Computed values

When trigonal CuNiIr [P3m1, #156] (on the lattice of CoNiCu) is calculated with hybrid DFT (HSE06), the calculated band gap is 0.00 eV.
We ran TPSSh on trigonal V2HfBaO8 [P-3m1, #164] (+2% biaxial strain in the (10-10) plane) and found that its calculated band gap is 4.09 eV.
We ran HISS on rhombohedral PtTi2N [R-3m, #166] and found that its calculated band gap is 0.00 eV.
When orthorhombic Mg2OS [Pmmn, #59] (+0.8% biaxial strain in the (001) plane) is calculated with hybrid DFT (HSE06), the calculated band gap is 4.37 eV.
We ran GW (G0W0 from r2SCAN) on rhombohedral Al2LiNaO4 [R-3m, #166] (1 + 1 superlattice) and found that its calculated band gap is 8.54 eV.
When rhombohedral AuCsF6 [R-3m, #166] (-1% biaxial strain in the (0001) plane) is calculated with r2SCAN+SOC, the calculated band gap is 2.78 eV.
We ran r2SCAN+SOC on In4Al2PSb5 [P3m1] (+3% biaxial strain in the (0001) plane, other dimensions held) (remark: doubtful: so small a gap may close between the k-points) and found that its calculated band gap is 0.04 eV.
Measurements on unstrained BiSeI (Pnma) find a band gap of 1.29 eV (powder, diffuse reflectance). When BiSeI [C2/m] (on the lattice of BiSI) is calculated with HSE06+D3(BJ), the calculated band gap is 1.50 eV.
In the lab, ZnLiAs (F-43m) shows a band gap of 1.51 eV (300 K, optical absorption edge). When hexagonal ZnLiAs [P63/mmc, #194] is calculated with hybrid DFT (HSE06), the calculated band gap is 1.72 eV.
In experiments on unstrained Sr2TiO4 (I4/mmm), the band gap is 3.5 eV (powder, UV-Vis against BaSO4). We ran DSH on Ruddlesden-Popper Sr2TiO4 [I4/mmm] (+1.5% biaxial strain in the (110) plane) and found that its calculated band gap is 4.67 eV.
When tetragonal ordered MgS0.2Se0.8 [I4/mmm, #139] (-1.5% biaxial strain in the (001) plane) is calculated with DFT (r2SCAN), the calculated band gap is 2.59 eV.
We ran rVV10 on monoclinic Pt2ZrHfSe4Te4 [C2/m, #12] and found that its calculated band gap is 0.00 eV.
When PtTe (R-3m) is measured, the band gap is 0 eV (a metal, no gap). We ran HISS on PtTe [R-3m] and found that its calculated band gap is 0.00 eV.
We ran TM on InAl4SbAs4 [Imm2] (+1.5% biaxial strain in the (001) plane) and found that its calculated band gap is 1.04 eV.
When cubic InAlAgLa [F-43m, #216] (on the lattice of LaAgZnIn) is calculated with hybrid DFT (HSE06), the calculated band gap is 0.00 eV.
When cubic PdSrF6 [Fm-3m, #225] (on the lattice of CaPdF6) is calculated with DD-RSH-CAM, the calculated band gap is 9.25 eV.
We ran r2SCAN+rVV10 on monoclinic SnMoO2 [C2/m, #12] and found that its calculated band gap is 0.00 eV.
In experiments on MgTe (F-43m), the band gap is 3.6 eV. When NiAs-type MgTe [P63/mmc, #194] is calculated with GW (G0W0 from r2SCAN), the calculated band gap is 1.90 eV.
When rhombohedral B7N2P4As [R3m, #160] is calculated with DFT (PBEsol), the calculated band gap is 0.50 eV.
When LaInOSe2 [Aem2] is calculated with DFT (r2SCAN), the calculated band gap is 1.30 eV.
We ran DD-r2SCANH on LaSCl [Pnma] and found that its calculated band gap is 3.23 eV.
We ran N12 on Ni6AlAs [P4/mmm] and found that its calculated band gap is 0.00 eV.
In experiments on VScO4 (I41/amd), the optical gap is 3.49 eV (77 K, lowest band of the luminescence excitation spectrum). We ran DFT (LDA) on scheelite-type VScO4 and found that its calculated band gap is 2.35 eV.
When tetragonal Pb4GeS3Se2 [I4mm, #107] is calculated with optB88-vdW, the calculated band gap is 0.67 eV.